Computed values

We ran PBE0@PBE on BiSb3Te6 [Pm] (remark: doubtful: the k-mesh, or the interpolation on it, may be too coarse) and found that its calculated smallest direct gap is 1.227 eV. Experiment gives BiSb3Te6 (alloy, R-3m) a band gap of 0.17 eV (FTIR absorption edge).
We ran DFT-r2SCAN on a neutral W interstitial in Nb3WAl2C2 [P3m1] (32-atom cell) and found that its DOS near EF (about ±0.4 eV) is 0.397 states/eV per atom.
We ran DFT-r2SCAN on an indium-for-gallium substitution in AgCuGa [P-6m2] (sublattice concentration 1/12) and found that its unit cell dimension a is 4.317 Å, its c is 2.795 Å, its average bond length at the dopant site (11 nearest neighbors) is 2.814 Å and its relative change in volume per atom is 1.290 %.
We ran rVV10 on an antimony-for-molybdenum substitution (site 3 of 3) in TiMo3S5Se3 [Cm] (sublattice concentration 1/6) and found that its DOS near EF (about ±0.4 eV) is 0.340 states/eV per atom.
When a bismuth-for-sulfur substitution in GeS2 [I-42d] (sublattice concentration 1/20) is calculated with DFT-HSE06, the calculated widest gap in the density of states around EF is 1.388 eV, the calculated ε(lowest unoccupied) − ε(highest occupied) is 1.388 eV, the total spin magnetic moment of the cell is 1 Bohr magnetons and the largest atomic spin magnetic moment is 0.372 Bohr magnetons. In the lab, undoped GeS2 (phase not stated) shows a band gap of 3.4 eV.
When the (110) surface of AgSn [I4/m] (22.5 Å film) is calculated with DFT-HSE06, the calculated energy gap is 0.0 eV.
When a boron-for-germanium substitution in HgGeSb2 [I-42d] (x_B = 25%) is calculated with DFT-HSE06, the calculated ε(lowest unoccupied) − ε(highest occupied) is 0.000 eV.
When Bi substituting for Se (site 5 of 6) in W2Se3Te [P1] (1 in 12) is calculated with LAK (remark: doubtful: it includes the strain energy of another functional's geometry), the substitution energy is 2.5 eV.
We ran r2SCAN+rVV10 on a nanosheet of Zr2TiTe6 [C2/m] (1L) and found that its DOS near EF (about ±0.2 eV) is 0.306 states/eV per atom.
We ran OFR2 on a tungsten-for-tantalum substitution in InTaO4 [C2/m] (sublattice concentration 1/6) and found that its calculated widest gap in the density of states around EF is 2.916 eV and its calculated ε(lowest unoccupied) − ε(highest occupied) is 0.437 eV.
We ran DFT-PBEsol on BaCuGa2 [Cmcm] and found that its DOS near EF (about ±0.4 eV) is 0.452 states/eV per atom, its Voigt–Reuss–Hill shear modulus is 27.21 GPa, its E_Hill is 69.69 GPa, its VRH Poisson's ratio is 0.281, its polycrystalline longitudinal sound velocity is 3.731 km s⁻¹ and its transverse wave speed cT in a polycrystalline solid is 2.061 km s⁻¹.
When the (10-10) surface of MgPtSn [P-62m] (d_slab = 10.7 Å) is calculated with DFT-PBEsol, the electron work function is 4.5 eV.
We ran DFT-r2SCAN on the (110) surface of ScHfN2 [P4/mmm] (d_slab = 11.2 Å) and found that its DOS near EF (about ±0.2 eV) is 0.266 states/eV per atom.
When Cd4SSe2Te [Pma2] is calculated with DFT-HSE06, the unit cell dimension a is 8.751 Å, the lattice parameter b is 8.754 Å and the c is 6.168 Å.
When SrScPt2Zn [I-4m2] is calculated with PET-MAD-S 1.6 (machine-learned potential), the lowest zone-centre optic mode frequency (negative when imaginary) is 84.42 cm-1.
When a neutral vacant selenium site (site 3 of 3) in ordered MoS1.25Se0.75 [P3m1] (relative to the pure elements, supercell of 36 atoms) is calculated with MACE-MPA-0+D3(BJ) (machine-learned potential), the formation energy E_f is 2.6 eV.
We ran DFT-r2SCAN on CaCd3Zn2N2As2 [Pm] and found that its calculated energy gap is 0.0 eV.
When a barium-for-lanthanum substitution in LaPbO2Cl [P21/m] (sublattice concentration 1/6) is calculated with DFT-r2SCAN, the calculated widest gap in the density of states around EF is 3.365 eV and the calculated ε(lowest unoccupied) − ε(highest occupied) is 0.298 eV.
When the (11-20) surface of Hf3NbAl2C2 [P3m1] (d_slab = 6.4 Å) is calculated with DFT-r2SCAN, the electron work function is 3.3 eV.
We ran DFT-PBEsol on CdSbO3 [R3] and found that its static relative permittivity is 35.
When a neutral vacant titanium site in ordered Hf0.5Ti0.5As0.5P0.5 [P63mc] (32-atom supercell) is calculated with HLE17, the DOS near EF (about ±0.4 eV) is 0.499 states/eV per atom.
When TaMoSe3Te [Cm] is calculated with rVV10, the calculated energy gap is 0.0 eV.
We ran DD-r2SCANH on Cs2KMoBr4Cl2 [I4/mmm] and found that its calculated energy gap is 5.2 eV.
We ran optB86b-vdW on a neutral N vacancy (next to 3 Mg and 3 Nb) in Mg4ZrNb3N8 [R-3m] (32-atom cell) and found that its DOS near EF (about ±0.4 eV) is 0.289 states/eV per atom.